First-principles data

crystal	symmetry	case	experiment	functional	remark	result
Co7Ti4Ge6	Im-3m	iridium-for-germanium substitution, 1 of 12 replaced	-	r2SCAN meta-GGA	-	a 7.591 Å; average distance from the dopant site to its 5 nearest neighbors 2.533 Å; relative change in volume per atom -0.028 %
AlAg2F5	Immm	-	-	HSE06 hybrid DFT	-	a 3.688 Å; cell length b 5.698 Å; length of lattice vector c 10.40 Å; mass density 5.130 g/cc; mean nearest-neighbor separation 1.969 Å; shortest interatomic distance d_min 1.798 Å
TaMoN	P4/nmm	-	a = 3.081, c = 7.8 Å (diffraction)	r2SCAN meta-GGA	-	a 3.077 Å; length of lattice vector c 7.814 Å
Ag3PSe4	Pmn21	germanium-for-phosphorus substitution, 1 of 4 replaced	-	r2SCAN meta-GGA	-	a 7.964 Å; cell length b 7.374 Å; length of lattice vector c 6.677 Å; average distance from the dopant site to its 4 nearest neighbors 2.365 Å; relative change in volume per atom 0.534 %
Al3B5P5As3	P3m1	Ti substituting for Al (site 2 of 3), 1 in 9	-	r2SCAN meta-GGA	-	a 3.456 Å; length of lattice vector c 24.01 Å; average distance from the dopant site to its 4 nearest neighbors 2.344 Å; relative change in volume per atom -0.409 %
Fe2CuAgO4	P-6m2	cadmium-for-silver substitution, 1 of 4 replaced	-	r2SCAN meta-GGA	-	a 3.026 Å; length of lattice vector c 12.00 Å; average distance from the dopant site to its 2 nearest neighbors 2.107 Å; relative change in volume per atom 0.183 %
M-TaYO4	-	cerium-for-yttrium substitution, 1 of 4 replaced	-	DFT (PBEsol)	-	a 6.962 Å; cell length b 10.98 Å; length of lattice vector c 5.061 Å; average distance from the dopant site to its 8 nearest neighbors 2.412 Å; relative change in volume per atom 2.016 %
AlPd2Ti2Sb	I-42d	-	-	r2SCAN meta-GGA	-	a 6.078 Å; length of lattice vector c 12.15 Å; mass density 6.769 g/cc; mean nearest-neighbor separation 2.581 Å; shortest interatomic distance d_min 2.555 Å
LaMn4Al8	C2/m	Ge substituting for Al (10-fold site), 1 in 16	-	r2SCAN meta-GGA	not the ground state	a 10.36 Å; cell length b 9.001 Å; length of lattice vector c 5.197 Å; average distance from the dopant site to its 10 nearest neighbors 2.757 Å; relative change in volume per atom -0.764 %
ZnRu6Si5	C2/m	-	-	r2SCAN meta-GGA	-	a 7.159 Å; cell length b 12.37 Å; length of lattice vector c 4.122 Å
Pd5Pt5Fe2	C2/m	-	-	r2SCAN meta-GGA	-	a 11.63 Å; cell length b 3.866 Å; length of lattice vector c 8.753 Å
Ag2SiS3	P21/c	mercury-for-silver substitution (4-fold site), 1 of 8 replaced	-	r2SCAN meta-GGA	-	a 6.654 Å; cell length b 6.693 Å; length of lattice vector c 13.46 Å; average distance from the dopant site to its 4 nearest neighbors 2.880 Å; relative change in volume per atom 2.771 %